Formula & Space group & System & Functional & Remark & Result & lab value \\
\hline
ZrAl2Si & I4/mmm & - & DFT-r2SCAN & without LO-TO splitting & highest zone-center phonon frequency 338 cm-1 & - \\
MgTiN$_2$ & No. 166 & under 1.5 GPa & DFT (LDA) & - & volume 9 Å³/atom & - \\
Sc$_2$GaP & No. 166 & - & DFT-r2SCAN & - & volume 20 Å³/atom & - \\
NaGaSTe & No. 9 & - & DFT-PBEsol & - & density 3.853 g/cm³; mean distance to the nearest neighbour 2.484 Å; lattice constant a 9.340 Å; lattice constant b 9.799 Å; lattice constant c 6.348 Å; β of the conventional cell 131.5 ° & - \\
BAl$_3$P$_3$As & No. 25 & - & r2SCAN0 & - & computed band gap 2.4 eV & - \\
Mg2TiO4 & P-3m1 & - & DFT-r2SCAN & - & lowest optical phonon at the zone centre (negative if imaginary) 94.55 cm⁻¹; mean electronic relative permittivity 3.286; long-wavelength refractive index (mean over directions) 1.813; birefringence (extraordinary less ordinary index) 0.063 & Mg2TiO4 (cubic, Fd-3m): refractive index = 1.959 (at 589 nm) \\
cubic perovskite SrFeO$_3$ & - & under biaxial strain of +3% in the (110) plane, other dimensions fixed & rVV10 & - & density of states within about 0.2 eV of the Fermi level 0.254 states/eV per atom; spin polarisation near the Fermi level -26.82 %; largest spin moment on one atom 2.880 μB; energy relative to the unstrained cell 22.04 meV/atom; mean in-plane stress, positive in tension 9.926 GPa & unstrained SrFeO3 (cubic perovskite, Pm-3m): ordered moment = 2.96 μB (single crystal, for Fe, 2 K, single-crystal neutron diffraction) \\
ZrTaC2 & P4mm & on the lattice of TiTaC2 & BEEF-vdW & - & computed band gap 0.0 eV & - \\
MgHgZn$_2$S$_4$ & No. 156 & - & MACE-MPA-0+D3(BJ) (machine-learned potential) & - & formation energy -0.8 eV/atom & - \\
BaCaSiS$_4$ & No. 11 & - & DFT-r2SCAN & - & volume 25 Å³/atom & - \\
Rb$_2$NaLiZn$_2$Se$_4$ & No. 21 & - & DFT-PBEsol & - & bulk modulus 26 GPa & - \\
Ru$_4$NiAu & No. 123 & - & MACE-MPA-0 (machine-learned potential) & - & bulk modulus 192 GPa & - \\